{"formula": "Ge4 N8 Pb1 Si1", "sg": "No. 12", "xc": "DFT-HSE06", "theoretical E_gap [eV]": 1.64}
{"formula": "Ge2BiGaTe5", "sg": "P3m1", "case": "-1.5% biaxial strain in the (0001) plane", "xc": "DFT-HSE06", "theoretical E_gap [eV]": 0.00}
{"formula": "Mo2 S3 Se1", "sg": "No. 156", "case": "uniaxial strain ∥ [11-20]: -0.5%", "xc": "GW (G₀W₀@PBE)", "theoretical E_gap [eV]": 1.13, "experiment": "Mo2 S3 Se1 (alloy, P63/mmc): optical gap 1.79 eV (1 layer, photoluminescence)"}
{"formula": "Ba1 Ca1 Cl2 F2", "sg": "No. 166", "xc": "DFT-PBE", "theoretical E_gap [eV]": 3.22}
{"formula": "Al2 Ga2 In1 Sb5", "sg": "No. 160", "xc": "DFT-PBE", "theoretical E_gap [eV]": 0.00}
{"formula": "H6 Li1 Sr1 Ti1", "sg": "No. 216", "xc": "DFT-HSE06", "theoretical E_gap [eV]": 0.00}
{"formula": "Mo1 S4 W1", "sg": "No. 187", "xc": "HSE06@PBE", "theoretical E_gap [eV]": 1.29, "experiment": "Mo1 S4 W1 (alloy, P63/mmc): band gap 1.4 eV (photoluminescence at ambient conditions)"}
{"formula": "Hf1 O8 Ti3", "sg": "No. 115", "case": "under +4.5% shear between [110] and [001]", "xc": "GFN1-xTB (tight binding)", "remark": "doubtful: the cells may differ in a second way, such as a distortion that only some of them made, so their differences needn't come from the stated change", "theoretical E_gap [eV]": 1.87}
{"formula": "Al5 As6 Ga1", "sg": "No. 25", "xc": "PBE0", "theoretical E_gap [eV]": 2.75}
{"formula": "Au1 F6 Li1", "sg": "No. 148", "case": "biaxially strained by +1.6% in the (0001) plane, cell otherwise fixed", "xc": "DFT-PBEsol", "theoretical E_gap [eV]": 2.14}
{"formula": "Hf2 O8 Ti1 Zr1", "sg": "No. 65", "xc": "WC", "theoretical E_gap [eV]": 2.56}
{"formula": "F3 Na1 Zn1", "sg": "No. 62", "xc": "DFT-PBEsol", "theoretical E_gap [eV]": 3.70}
{"formula": "Co5 Cu3", "sg": "No. 42", "case": "biaxially strained by -1.5% in the (010) plane, cell otherwise fixed", "xc": "DFT (LDA)", "theoretical E_gap [eV]": 0.00}
{"formula": "Ge3 O8 Zr1", "sg": "No. 21", "case": "ε_biax = -3% in the (100) plane", "xc": "HSE06@PBE", "theoretical E_gap [eV]": 4.44}
{"formula": "Li2 O6 Sn1 W1", "sg": "No. 83", "xc": "HSE06@PBE", "theoretical E_gap [eV]": 3.95}
{"formula": "Pb1 Se1 Sn1 Te1", "sg": "No. 6", "xc": "DFT (LDA)", "theoretical E_gap [eV]": 0.00}
{"formula": "BaSrFeH6", "sg": "F-43m", "xc": "DFT-PBEsol", "theoretical E_gap [eV]": 1.03}
{"formula": "Al6 Ta5 Ti1", "sg": "No. 10", "case": "at a pressure of 12 GPa", "xc": "DFT-PBE", "theoretical E_gap [eV]": 0.00}
{"formula": "Al1 Ga1 Sb2", "sg": "No. 160", "xc": "DFT-HSE06", "theoretical E_gap [eV]": 0.82}
{"formula": "Mo2 S1 Te3", "sg": "No. 156", "case": "ε_biax = +1% in the (0001) plane", "xc": "DFT-HSE06", "theoretical E_gap [eV]": 0.53}
{"formula": "Br2 Cl3 F3", "sg": "No. 8", "case": "uniaxial strain ∥ [010]: -1.2%", "xc": "PBE+D3(BJ)", "theoretical E_gap [eV]": 1.45}
{"formula": "cubic ZnS", "case": "ε_biax = -1% in the (111) plane", "xc": "HSE06@PBE", "theoretical E_gap [eV]": 3.44, "experiment": "unstrained ZnS (zincblende, F-43m): band gap 3.8 eV (direct)"}
{"formula": "Ag1 Zr2", "sg": "No. 139", "case": "uniaxial strain ∥ [100]: +2%", "xc": "DFT-r2SCAN", "theoretical E_gap [eV]": 0.00}
{"formula": "sphalerite-type CdSe", "xc": "GW (G₀W₀@LDA)", "theoretical E_gap [eV]": 1.03, "experiment": "band gap 1.7 eV (zincblende, 300 K)"}